First-principles data

1. half-Heusler SnRhTa, +4.5% biaxial (001) strain at constant perpendicular cell length: PET-MAD-S 1.6 (machine-learned potential) strain-induced change in total energy 84.96 meV per atom, mean in-plane stress σ∥ (positive = tensile) 14.24 GPa
2. Sn3YSb4 (space group Pm-3m): HSE06 calculated bandgap 0.00 eV
3. Bi2Mn2Ba (space group I4/mmm), 1.5 GPa: r²SCAN length of lattice vector a 4.458 angstrom, cell parameter along the c axis 14.54 angstrom, density 7.643 g/cm3, mean NN distance 2.990 angstrom, shortest Mn nearest-neighbour distance 2.815 angstrom, d_max from Mn to its first coordination shell 3.152 angstrom [experiment: Bi2Mn2Ba (ThCr2Si2-type tetragonal, I4/mmm) at ambient pressure: a = 4.49, c = 14.687 Å (300 K, powder XRD)]
4. CoKSe2 (space group R3m): PBEsol hole effective mass mh* harmonically averaged over directions 2.240 m₀, Hill-averaged shear modulus GH 33.99 GPa, VRH-averaged elastic modulus E 85.72 GPa, elastic tensor component C11 122.5 GPa, elastic tensor component C12 43.13 GPa
5. Nb5Ni (space group Cmmm), at 20 GPa: vdW-DF3-opt1 electronic DOS in a window of about ±0.2 eV centered on the Fermi energy 0.903 states/eV per atom
6. Zn2CuTa (space group P4/mmm): r²SCAN electron-phonon resistivity at 300 K 9.2 μΩ-cm
7. Ca2Zn2SiAl (space group P-6m2): WC calculated bandgap 0.00 eV
8. Sn8AuAg (space group C222), (100) biaxial strain, ε = -1%: PET-OMat-S (machine-learned potential) strain-induced change in total energy 0.927 meV per atom, mean in-plane stress σ∥ (positive = tensile) -0.573 GPa
9. Sc5N4 (space group R-3m): r2SCAN+D3(BJ) calculated bandgap 0.00 eV
10. ordered Zr1.5Hf0.5N (space group Amm2): MS-PBEl electronic DOS in a window of about ±0.2 eV centered on the Fermi energy 0.457 states/eV per atom
11. Sc2AgAsSe2 (space group I-4m2), uniaxial [100] strain of +3%: MACE-MPA-0 (machine-learned potential) cell volume per atom 28.8 Å3/atom
12. NiPt7 (space group Fm-3m): LDA formation enthalpy -0.02 eV/atom